First-principles data

We ran PBEsol on RbO₃Br [R3m] and found that its average volume per atom is 18 Å^3/atom.

When NaLiNi2O4 [P-1] is calculated with r²SCAN, the average volume per atom is 9 Å^3/atom.

When HfPd₆Zn intermetallic [P4/mmm] is calculated with HSE06, the average volume per atom is 15 Å^3/atom.

When zirconium titanium vanadium oxide (Zr₂Ti₃VO₂) [Imm2] is calculated with HSE06, the average volume per atom is 14 Å^3/atom.

We ran r2SCAN-L on NbRuCuAl intermetallic [F4̄3m] and found that its average volume per atom is 15 Å^3/atom.

When Fe₂Ni₂Al intermetallic [R3̄m] is calculated with HSE12s (remark: doubtful), the average volume per atom is 12 Å^3/atom.

We ran PET-OMat-S (machine-learned potential) on AlB₄Sb₅ [R3m] and found that its average volume per atom is 20 Å^3/atom.

When MgCdSSe [R3m] (biaxial ε∥ = -2.25%, (0001) plane) is calculated with r²SCAN, the average volume per atom is 25 Å^3/atom.

We ran PET-MAD-S 1.6 (machine-learned potential) on CaMgZnAl intermetallic [F4̄3m] (at 6 GPa) and found that its average volume per atom is 19 Å^3/atom.

When Co₄GaAl₃ intermetallic [Pmmm] is calculated with r²SCAN, the average volume per atom is 11 Å^3/atom.

When cadmium bismuth nitride (CdBi₃N) [Pm3̄m] is calculated with r²SCAN, the average volume per atom is 25 Å^3/atom.

We ran TM on scandium aluminum nitride (Sc₂AlN₃) [I4/mmm] and found that its average volume per atom is 11 Å^3/atom.

We ran r²SCAN on vanadium gallium germanide (V₄GaGe) [P4/mmm] (biaxial ε∥ = -2%, (001) plane) and found that its average volume per atom is 13 Å^3/atom.

We ran vdW-DF2 on 4H-ZnS [P63mc] (at 5 GPa) and found that its average volume per atom is 20 Å^3/atom. In experiments on ZnS (4-layer polytype, P63mc) at ambient pressure, the volume is 19.81 Å³/atom (diffraction).

When indium gallium phosphide (InGaP₂) [P3m1] (at 0.5 GPa) is calculated with LDA, the average volume per atom is 22 Å^3/atom.

We ran BEEF-vdW on vanadium indium zinc carbide (V₄InZnC₂) [P6̄m2] and found that its average volume per atom is 13 Å^3/atom.